Calculated properties

Calculations on Mg<sub>4</sub>La<sub>4</sub>Li<sub>3</sub>CdIn<sub>4</sub> in P-43m with r²SCAN yield a compression modulus of 44 GPa.
Calculations on ScB<sub>12</sub> in Fm-3m with r²SCAN yield an atomic volume of 7.8 Å³/atom. In experiments on it, the volume is 7.80 Å³/atom (diffraction).
With GGA-PBEsol, we obtain for AgF<sub>2</sub>H in R-3m ((0001) plane strained biaxially by +2%) (remark: doubtful) a m<sub>h</sub>* (harmonic average over directions) of 4.465 mₑ.
With rev-vdW-DF2, we obtain for PbMgSe2 in Amm2 a conduction-band effective mass of 0.38 mₑ.
With r²SCAN, we obtain for FeNi<sub>5</sub> in Cmmm a density of electronic states g(E) within roughly 0.2 eV on either side of the Fermi level of 0.693 states/eV per atom, a spin polarization near E<sub>F</sub> of -59.91 % and a maximum local spin moment of 3.089 μB.
With r²SCAN+rVV10, we obtain for ZrTiSe2Te2 in P3m1 a density of electronic states g(E) within roughly 0.2 eV on either side of the Fermi level of 0.275 states/eV per atom.
With PET-OMat-S (machine-learned potential), we obtain for Y2CoNi3Si4 in P-4m2 a G<sub>H</sub> of 64.40 GPa, an E<sub>Hill</sub> of 167.1 GPa, an elastic stiffness coefficient c<sub>11</sub> of 216.7 GPa, an elastic stiffness coefficient c<sub>12</sub> of 70.93 GPa, an elastic stiffness coefficient c<sub>13</sub> of 118.8 GPa and an elastic stiffness coefficient c<sub>33</sub> of 189.9 GPa.
With OFR2, we obtain for Fe<sub>2</sub>CoAlC in P4/mmm a magnetic moment per atom of 0.40 μB per atom.